DFT results

Calculations on trigonal AlCu$_{2}$InO$_{4}$ (P$\bar{3}$m1) with PBEsol (remark: without LO-TO splitting) yield a maximum zone-center phonon frequency (no LO-TO splitting) of 748 cm⁻¹. With LDA, we obtain for hexagonal nickel selenide (-1% (11$\bar{2}$0) biaxial strain) a lattice strain Δd/d$_{0}$ of the (11$\bar{2}$0) planes of 1.233 %. With PET-MAD-S 1.6 (machine-learned potential), we obtain for rhombohedral C$_{7}$NbTa$_{6}$ (R$\bar{3}$m) an incompressibility of 249 GPa. With PBE, we obtain for Zr8CN7 (C2/m) (+1.2% uniaxial strain along [100]) a maximum distance from Zr to its first-shell neighbors of 2.343 Å and an average Poisson strain of -0.315 %. Calculations on rhombohedral As$_{3}$Cd$_{6}$P (R$\bar{3}$m) with PBEsol yield a crystallographic density D$_{x}$ of 6.256 g/cm³, a mean distance to the closest neighbouring atom of 2.675 Å, an a-axis length of 8.789 Å, a c of 11.07 Å and a mean P-site bond distance (CN = 6) of 2.654 Å. With PBE, we obtain for orthorhombic Al$_{5}$Ta$_{3}$ (Pmmm) (-1.2% (010) biaxial strain) a N(E) within ~0.2 eV of E$_{F}$ of 0.529 states/eV per atom, a strain energy of 2.918 meV per atom and an average in-plane stress (tensile positive) of -2.186 GPa. Calculations on rhombohedral MgO$_{2}$Zn (R3m) (-1.2% (0001) biaxial strain) with PBEsol yield a lowest zone-center optical phonon frequency (negative if imaginary) of 110.9 cm⁻¹ and a mean high-frequency relative permittivity of 3.833. Calculations on hexagonal AsCoRh (P$\bar{6}$2m) with r2SCAN yield a N(E) within ~0.2 eV of E$_{F}$ of 0.599 states/eV per atom, a spin polarization near the Fermi level of -50.22 % and a maximum local spin moment of 1.527 Bohr magnetons. With PBE, we obtain for monoclinic Al$_{4}$AsPSb$_{2}$ (Pm) (under an applied pressure of 3 GPa) an average volume per atom of 24.7 Å3/atom. With PBE, we obtain for orthorhombic NbO$_{8}$Ru$_{3}$ (Cmmm) (-4.5% [100] uniaxial strain, lateral dimensions fixed) (remark: doubtful) a strain energy of 40.72 meV per atom. Calculations on trigonal Ga$_{2}$InN$_{6}$Sc$_{3}$ (P3m1) with PBEsol yield an incompressibility of 210 GPa. Calculations on rhombohedral O$_{6}$Pb$_{2}$SnZr (R3m) (uniaxial strain ∥ [0001]: -2.25%) with CHGNet 0.3.0+D3(BJ) (machine-learned potential) yield a strain energy of 2.372 meV per atom and a tension-positive uniaxial stress of -2.407 GPa. With PBE, we obtain for white tin (tin) (-1% (001) biaxial strain) an average volume per atom of 28.0 Å3/atom. When unstrained Sn (I41/amd) is measured, the volume is 27.06 Å³/atom (298 K, diffraction). With LDA, we obtain for orthorhombic CSi$_{7}$ (Amm2) a N(E) within ~0.2 eV of E$_{F}$ of 0.088 states/eV per atom. Calculations on tetragonal HfO$_{6}$Pb$_{2}$Zr (P4/mmm) with LAK yield an average volume per atom of 14.5 Å3/atom. With PBE, we obtain for cubic FeCl$_{3}$ (ferric chloride) (Pm$\bar{3}$m) an average volume per atom of 26.8 Å3/atom. Experimentally, FeCl3 (R-3) has a volume of 23.12 Å³/atom (diffraction). Calculations on tetragonal As$_{2}$In$_{4}$PSb (P$\bar{4}$2m) with GFN1-xTB (tight binding) (remark: without LO-TO splitting) yield a maximum zone-center phonon frequency (no LO-TO splitting) of 318 cm⁻¹. With PBEsol, we obtain for trigonal MgO$_{6}$Zn$_{5}$ (P3m1) (+1% (0001) biaxial strain) an electron effective mass of 0.18 m_e. With PBEsol, we obtain for orthorhombic C$_{3}$PbSi$_{2}$ (Imm2) (uniaxial strain ∥ [010]: +2.4%) a lowest zone-center optical phonon frequency (negative if imaginary) of 159.4 cm⁻¹. With vdW-DF-cx, we obtain for tetragonal Cd$_{2}$SSe (P$\bar{4}$m2) (+3% (001) biaxial strain) a lowest zone-center optical phonon frequency (negative if imaginary) of 48.32 cm⁻¹. Calculations on Ag3AsO3 (R3c) (+1% biaxial strain in the (0001) plane) with PBEsol yield an average volume per atom of 13.9 Å3/atom. Calculations on monoclinic AlInN$_{4}$ScY (Cm) (uniaxial strain ∥ [001]: +1.2%) with PBE yield an average volume per atom of 12.4 Å3/atom. Calculations on monoclinic LuScSe$_{8}$Ta$_{2}$ (Cm) (+3% (010) biaxial strain, out-of-plane dimension fixed) with PBE yield a mean distance to the closest neighbouring atom of 2.537 Å, a minimum first-shell coordination distance d$_{min}$ of Se of 2.344 Å and a maximum distance from Se to its first-shell neighbors of 2.943 Å. With LDA, we obtain for Ti2RuFe (P4/mmm) (remark: doubtful) a N(E) within ~0.2 eV of E$_{F}$ of 0.343 states/eV per atom. With SCAN, we obtain for B2 CoFe a net magnetic moment μ of 2.38 μB/atom. Experiment gives it a net moment of 2.42 μB/atom (at room temperature, by vibrating sample magnetometry, on an annealed powder). Calculations on SiGe3 (P3m1) with PBEsol yield a formation energy from the elements of 0.02 eV per atom. Calculations on a 2D slab of As$_{2}$O$_{3}$ (arsenic trioxide) with PBEsol yield an ionisation energy of 6.08 eV. With PBEsol, we obtain for tetragonal Pb2HfNbO6 (P4/mmm) ((100) biaxial strain, ε = +1.5%) a c of 8.268 Å, a crystallographic density D$_{x}$ of 9.400 g/cm³, a mean distance to the closest neighbouring atom of 2.203 Å, a minimum first-shell coordination distance d$_{min}$ of Hf of 2.019 Å, a maximum distance from Hf to its first-shell neighbors of 2.107 Å and a lattice strain Δd/d$_{0}$ of the (100) planes of -0.874 %. Calculations on β-iron monoboride (Pnma) (-2.4% (100) biaxial strain) with MACE-MPA-0 (machine-learned potential) yield a strain energy of 15.13 meV per atom and an average in-plane stress (tensile positive) of -13.42 GPa. With PBEsol, we obtain for Mo2Ti2CN3 (P3m1) a net magnetic moment μ of 0.10 μB/atom. With PBEsol, we obtain for monoclinic O$_{6}$TeW (P2$_{1}$) a crystallographic density D$_{x}$ of 6.433 g/cm³, an a-axis length of 3.837 Å, a unit-cell edge length b of 7.391 Å, a c of 7.417 Å, a conventional unit-cell parameter β of 90.00 degrees and a mean Te-site bond distance (CN = 6) of 1.920 Å. Calculations on tetragonal Br$_{2}$ClIIn$_{2}$Tl$_{2}$ (P4mm) (-3.6% [110] uniaxial strain, lateral dimensions fixed) with HSE06@PBE yield a calculated energy gap of 1.91 eV.